{"compound": "Ag₂In₂SeSTe₂", "space_group": "R3m", "system": "1 + 1 superlattice", "method": "DFT-r2SCAN", "mean atomic volume [Å^3/atom]": 30}
{"compound": "TaPdPtNi", "space_group": "P4/mmm", "system": "2 + 2 superlattice", "method": "DFT-r2SCAN", "formation energy per atom [eV atom⁻¹]": -0.5}
{"compound": "NbRuIrCu", "space_group": "Pmmm", "method": "DFT-r2SCAN", "formation energy per atom [eV atom⁻¹]": -0.3}
{"compound": "PdGa", "space_group": "Pm3̄m", "method": "DFT-PBEsol", "mean atomic volume [Å^3/atom]": 14, "expt.": "PdGa (P213): volume = 14.68 Å³/atom (295 K, diffraction)"}
{"compound": "rhombohedral bismuth", "method": "DFT-PBEsol", "mean density of states in a window of roughly ±0.4 eV centred on EF [states/eV per atom]": 0.229}
{"compound": "Ta₂NiRh", "space_group": "Pmm2", "system": "1 + 1 superlattice", "method": "DFT-r2SCAN", "mean atomic volume [Å^3/atom]": 15}
{"compound": "Ti4AlGaO2", "space_group": "P-6m2", "system": "1 + 1 superlattice", "method": "SevenNet-0 (machine-learned potential)", "G_VRH [GPa]": 46.54, "Young's modulus (Voigt–Reuss–Hill average) [GPa]": 125.3, "highest phonon frequency at q = 0 for the cell used in the calculation [cm-1]": 356.0, "Poisson's ratio (Voigt–Reuss–Hill average)": 0.346, "longitudinal wave velocity of the polycrystalline aggregate [km s⁻¹]": 6.234, "aggregate shear-wave velocity VS [km s⁻¹]": 3.021}
{"compound": "Fe₂Co₄ZnSi", "space_group": "P4/mmm", "system": "1 + 1 superlattice", "method": "DFT-PBEsol", "density [g/cm^3]": 8.445, "average nearest-neighbor distance [Å]": 2.400, "cell parameter a [Å]": 3.933, "lattice parameter c [Å]": 5.603, "average distance d_avg from Zn to the 8 nearest atoms [Å]": 2.444, "average distance d_avg from Si to the 8 nearest atoms [Å]": 2.386}
{"compound": "Mg₄Ru₂CuAg", "space_group": "P4/mmm", "system": "3 + 3 superlattice", "method": "rev-vdW-DF2", "mean density of states in a window of roughly ±0.4 eV centred on EF [states/eV per atom]": 0.508}
{"compound": "BaPdRuSi₂", "space_group": "I4̄m2", "method": "DFT-r2SCAN", "mean density of states in a window of roughly ±0.4 eV centred on EF [states/eV per atom]": 0.328}
{"compound": "BaSrZr2As4", "space_group": "P-3m1", "system": "2 + 2 superlattice", "method": "DFT-HSE06", "remark": "doubtful: it includes the strain energy of another functional's geometry", "formation energy per atom [eV atom⁻¹]": -1.3}
{"compound": "Cs₆TeSe₅", "space_group": "P31m", "method": "mBJ", "directionally averaged hole effective mass (harmonic mean) [m_0]": 2.259, "median energy of optical excitations [eV]": 7.075}
{"compound": "Y₂C₃N₆", "space_group": "C2/m", "method": "DFT-HSE06", "threshold energy for strong absorption (10 per micrometer) [eV]": 4.915, "spectral reflectance at 589 nm [%]": 12.86, "refractive index n (λ = 589 nm)": 2.118, "extinction coefficient k at 589 nm": 0.000, "refractive index n (λ = 193 nm)": 2.457, "extinction coefficient k at 193 nm": 1.053}
{"compound": "LaAuCuGa2", "space_group": "P4/nmm", "method": "MS-B86bl", "mean density of states in a window of roughly ±0.4 eV centred on EF [states/eV per atom]": 0.519}
{"compound": "La₂Y₂PTeSe₂", "space_group": "Pm", "system": "1 + 1 superlattice", "method": "DFT-r2SCAN", "average distance d_avg from La to the 6 nearest atoms [Å]": 3.090, "average distance d_avg from Y to the 6 nearest atoms [Å]": 2.946}
{"compound": "Pt₃PdCoNiSi₆", "space_group": "Pm", "method": "MACE-MPA-0 (machine-learned potential)", "mean atomic volume [Å^3/atom]": 13}